{"formula": "niobium", "experimental value": "volume = 18.07 Å³/atom (diffraction)", "xc": "RPBE", "volume [Å³/atom]": 18.4}
{"formula": "Au2AgSn", "sg": "P-6m2", "case": "-0.8% biaxial strain in the (0001) plane", "xc": "BLYP", "density of states within about 0.2 eV of the Fermi level [states/eV per atom]": 0.459, "mean Fermi velocity [10⁵ m/s]": 7.966, "energy relative to the unstrained cell [meV/atom]": 0.500, "mean in-plane stress, positive in tension [GPa]": -0.344}
{"formula": "Os6Al2C", "sg": "P4/mmm, no. 123", "xc": "GGA-PBE", "calculated band gap [eV]": 0.00}
{"formula": "silver", "experimental value": "shear modulus = 29 GPa (fcc), Young's modulus = 81 GPa (fcc, 293 K), C11 = 120 GPa (fcc, single crystal, 298 K), C12 = 93.4 GPa (fcc, 298 K)", "xc": "GGA-PBE", "density of states within about 0.2 eV of the Fermi level [states/eV per atom]": 0.275, "mean Fermi velocity [10⁵ m/s]": 13.92, "shear modulus (Hill average) [GPa]": 27.20, "Young's modulus (Hill average) [GPa]": 74.23, "elastic constant C11 [GPa]": 110.8, "elastic constant C12 [GPa]": 81.52}
{"formula": "TiTaNbN3", "sg": "Imm2", "xc": "GGA-PBEsol", "calculated band gap [eV]": 0.00}
{"formula": "Al3P2As", "sg": "P3m1, no. 156", "case": "-3.6% uniaxial strain along [0001]", "xc": "GFN1-xTB (tight binding)", "volume [Å³/atom]": 21.0}
{"formula": "SnGeSi2O8", "sg": "Pm, no. 6", "xc": "r²SCAN", "electron effective mass [m_e]": 0.36}
{"formula": "SnTiI8", "sg": "P2, no. 3", "xc": "GGA-PBE", "hole mass (harmonic mean over directions) [m_e]": 0.685}
{"formula": "Ga6P5As", "sg": "Pmm2", "xc": "HSE06@PBE", "calculated smallest direct gap [eV]": 2.084}
{"formula": "Rb2AuSbI6", "sg": "P4/mmm, no. 123", "xc": "WC", "volume [Å³/atom]": 40.6}
{"formula": "HgAsNI2", "sg": "Amm2", "case": "on the lattice of HgPNI2", "xc": "HSE06@PBE", "calculated smallest direct gap [eV]": 2.103}
{"formula": "Cd4Pb2S5Te", "sg": "P3m1, no. 156", "xc": "revPBE", "remark": "without LO-TO splitting", "highest zone-center phonon [cm-1]": 279}